DFT results

1. MoLu3O6 (R-3, #148): DFT-PBEsol (remark: doubtful) calculated band gap 0.94 eV
2. Ba3SSe2 (C2/c, #15), keeping the Pb3SSe2 lattice: DFT-HSE06 calculated band gap 2.30 eV
3. Mo3TaHf2 (P4mm, #99): DFT-HSE06 calculated band gap 0.00 eV
4. GaKSSe (R3m, #160): HISS calculated band gap 2.22 eV
5. CdCu2GeSe3Te (Cm, #8), +1% strain along the [010] axis, no transverse cell relaxation: DFT-r2SCAN (remark: doubtful: the gap is so narrow that the bands may be crossed or inverted) calculated band gap 0.10 eV
6. GaRhRuSc (F-43m, #216): HISS calculated band gap 0.00 eV
7. CaYLiS3 (C2/m): DSH calculated band gap 3.06 eV
8. ZnCd4S5 (I-4m2, #119): DFT-HSE06 calculated band gap 2.28 eV
9. Bi2Ba2O2Se3 (C2/m, #12): DFT-HSE06 calculated band gap 1.94 eV
10. tetragonal thallium indium ditelluride, at 1.5 GPa: DFT (LDA) calculated band gap 0.26 eV; vs measured: TlInTe2 (I4/mcm) at ambient pressure: band gap = 0.86 eV (indirect)
11. PdTi5 (Cmmm, #65): DFT-HSE06 calculated band gap 0.00 eV
12. RbLiZnO2 (C2/m): PBE0 calculated band gap 4.58 eV
13. BeHF (I212121), -3% biaxial strain in the (100) plane, other dimensions held: r2SCANh calculated band gap 8.04 eV
14. cubic calcium hexafluorozirconate (Fm-3m, #225): DFT-PBEsol calculated band gap 7.01 eV
15. Al3AuAgSr (P6_3/mmc, #194): WC calculated band gap 0.00 eV
16. Al2Ga3AsSb4 (Imm2, #44), under uniaxial strain of -1.5% in the [010] direction: GW (G0W0 from HSE06) calculated band gap 1.27 eV
17. BaPtGaSn2 (Imm2): DFT-HSE06 calculated band gap 0.00 eV
18. ThNF (thorium nitride fluoride) (R-3m, #166), (0001)-plane biaxial strain: +2.25%: DFT-HSE06 calculated band gap 3.31 eV; vs measured: unstrained ThNF (R-3m): band gap = 3.0 eV (approximate experimental value)
19. Al4CdAs4Se (R3m, #160): DFT-HSE06 calculated band gap 2.28 eV
20. CaGeTe2 (R-3m, #166), at 1 GPa: DFT-HSE06 calculated band gap 2.09 eV
21. CdIn2S4 (cadmium indium sulfide) (I-42m, #121), +4.5% shear, axes [001] and [100]: DFT-HSE06 calculated band gap 2.31 eV; vs measured: unstrained CdIn2S4 (spinel, Fd-3m): band gap = 2.3 eV
22. Fe7Mn2 (P-31m, #162): HSEsol (remark: not the ground state; doubtful) calculated band gap 0.00 eV
23. Ga6P3As2Sb (P-4m2, #115): HISS calculated band gap 1.70 eV
24. AlGa3InN5 (R3m, #160), (0001)-plane biaxial strain: +1.6%, cell clamped out of plane: HISS calculated band gap 2.80 eV